Calculated properties

Crystal  Space group  System  Method  Remark  Result  measured
PtNi₃GeSi₃  Pm  +1% (001) biaxial strain  GGA-PBEsol  -  density of states N(E) averaged over approximately EF ± 0.2 eV 0.283 states/eV per atom; energy relative to the unstrained structure 2.258 meV/atom; half-trace of the in-plane stress tensor (compression negative) 2.799 GPa  -
W₂N  P3̄1m  -1% (0001) biaxial strain  r²SCAN  doubtful  density of states N(E) averaged over approximately EF ± 0.2 eV 0.571 states/eV per atom  -
Pd₂Au₃Ag  C2/m  +0.5% (001) biaxial strain  GGA-PBEsol  -  density of states N(E) averaged over approximately EF ± 0.2 eV 0.342 states/eV per atom; energy relative to the unstrained structure 0.686 meV/atom; half-trace of the in-plane stress tensor (compression negative) 1.192 GPa  -
NaSr₂CBr  P4mm  under uniaxial strain of +0.75% in the [100] direction  GGA-PBE  -  density of states N(E) averaged over approximately EF ± 0.2 eV 0.310 states/eV per atom; energy relative to the unstrained structure 0.069 meV/atom; tension-positive uniaxial stress 0.121 GPa  -
fcc Pb  -  -  LDA  -  density of states N(E) averaged over approximately EF ± 0.2 eV 0.494 states/eV per atom; Fermi-surface average of vF 14.15 10⁵ m/s; direction-averaged Drude plasma frequency 9.415 eV; ρ × λ (directional average) 8.035 10⁻¹⁶ Ω m²  plasma energy = 7.36 eV (from a Drude fit to permittivity)
HfNb₂VC₄  R3m  -  LDA  -  density of states N(E) averaged over approximately EF ± 0.2 eV 0.416 states/eV per atom  -
Pt₃NiGe₂Si₂  Pm  -  GGA-PBEsol  -  density of states N(E) averaged over approximately EF ± 0.2 eV 0.270 states/eV per atom  -
Ta₂NbCrN₄  P3m1  -2.25% (112̄0) biaxial strain  GGA-PBE  -  density of states N(E) averaged over approximately EF ± 0.2 eV 0.389 states/eV per atom; spin polarisation in the vicinity of the Fermi level -15.96 %; largest atomic spin magnetic moment 1.423 μB; energy relative to the unstrained structure 13.54 meV/atom; half-trace of the in-plane stress tensor (compression negative) -7.056 GPa  -
TaWN₂  Pmm2  -  AM05  -  density of states N(E) averaged over approximately EF ± 0.2 eV 0.400 states/eV per atom; Fermi-surface average of vF 4.974 10⁵ m/s  -
HfMoN₂  P4/mmm  -  GGA-PBE  -  density of states N(E) averaged over approximately EF ± 0.2 eV 0.636 states/eV per atom; Fermi-surface average of vF 4.818 10⁵ m/s  -
AgPtCu  P3m1  -  revPBE  -  density of states N(E) averaged over approximately EF ± 0.2 eV 0.360 states/eV per atom; Fermi-surface average of vF 8.505 10⁵ m/s  -
ScVZn₂  P4/mmm  -  GGA-PBEsol  -  density of states N(E) averaged over approximately EF ± 0.2 eV 0.862 states/eV per atom; Fermi-surface average of vF 2.006 10⁵ m/s; spin polarisation in the vicinity of the Fermi level -14.63 %; largest atomic spin magnetic moment 1.344 μB  -
Au₂CuIn  P3m1  -  MS2  -  density of states N(E) averaged over approximately EF ± 0.2 eV 0.265 states/eV per atom; Fermi-surface average of vF 8.798 10⁵ m/s  -
Sn₃Ge₅  P3m1  under uniaxial strain of +0.75% in the [112̄0] direction  PW91  -  density of states N(E) averaged over approximately EF ± 0.2 eV 0.119 states/eV per atom  -
Ti2W2Cu  Cm  -  LAK  -  density of states N(E) averaged over approximately EF ± 0.2 eV 0.892 states/eV per atom  -
SnSSe  P63mc  at 1 GPa  r²SCAN+rVV10  -  density of states N(E) averaged over approximately EF ± 0.2 eV 0.286 states/eV per atom  -